According to PBEsol+D3, a 2D sheet of ordered InSe₀.₅S₀.₅ (+4% in-plane uniaxial strain perpendicular to the shortest lattice vector, other dimensions fixed) has an electron effective mass of 0.19 m_0. At the LDA level, ordered W₀.₅Mo₀.₅Se₂ in P-6m2, hexagonal shows an enthalpy of formation of -0.67 eV atom⁻¹. At the PBEsol level, Ti₃NbO₈ in C2/m, monoclinic (biaxial ε∥ = +1.2%, (001) plane) shows a V/N of 10.8 Å³ per atom. According to r2SCAN+rVV10, GeBi₂S₂Te₂ in I-4m2, tetragonal has an enthalpy of formation of -0.09 eV atom⁻¹. At the GW (G₀W₀@PBEsol) level, S in P3₁21, trigonal ((0001)-plane biaxial strain: +2.25%, cell clamped out of plane) shows a calculated Eg^dir of 3.469 eV. According to rev-vdW-DF2, ScGe₂SbTe₅ in P3m1, trigonal has an enthalpy of formation of -0.42 eV atom⁻¹. At the PBEsol level, Zr6Al2CO in C2/m shows a V/N of 17.3 Å³ per atom. According to PBE, paratellurite (TeO₂) (biaxial ε∥ = -1.6%, (001) plane) has a lowest zone-center optical phonon frequency (negative if imaginary) of 56.03 cm⁻¹, a mean electronic dielectric constant ε∞ of 5.695, an orientationally averaged refractive index in the long-wavelength limit of 2.386 and an extraordinary minus ordinary refractive index of 0.167. In the lab, unstrained TeO2 (P41212) shows a refractive index of 2.26 (at 633 nm). In the lab, unstrained TeO2 (alpha, tetragonal paratellurite, P41212) shows an electronic permittivity of 5.38 (single crystal, along c, 300 K, FT-IR reflectance). In the lab, unstrained TeO2 (paratellurite, P41212) shows a size of the birefringence of 0.16 (single crystal, at 589 nm). According to LDA, half-Heusler FeTaSb has a compression modulus of 203 GPa. According to PBE, ordered Sn₀.₇₅Si₀.₂₅ in R3m, rhombohedral has an enthalpy of formation of 0.12 eV atom⁻¹. At the PET-OMAD-S (machine-learned potential) level, SiC₂ in P-3m1, trigonal ((0001)-plane biaxial strain: +1%, cell clamped out of plane) shows a lowest zone-center optical phonon frequency (negative if imaginary) of 185.5 cm⁻¹. At the r2SCAN level, TaAlBa₂O₆ in P4/mmm, tetragonal shows a V/N of 12.9 Å³ per atom. According to PBEsol, ordered Hg₀.₅Cd₀.₅S in P4/mmm, tetragonal has a V/N of 20.1 Å³ per atom. At the PBEsol level, Ti₂SrEuO₆ in I-42m, tetragonal (biaxial ε∥ = +1%, (100) plane) shows a lattice constant c of 7.920 Å, a crystallographic density Dx of 6.059 g/cm3, an average nearest-neighbor distance ⟨dNN⟩ of 2.080 Å, a shortest Eu nearest-neighbour distance of 2.518 Å, a maximum first-shell bond length around europium of 3.029 Å and a perpendicular strain ε⊥ along the (100) normal of -0.735 %. According to revPBE, AuSbTeSe in R3m has an enthalpy of formation of 0.00 eV atom⁻¹. At the PBE+D3(BJ) level, CdSnO₂ in P4mm, tetragonal shows a reciprocal of the direction-averaged inverse hole effective mass of 0.652 m_0.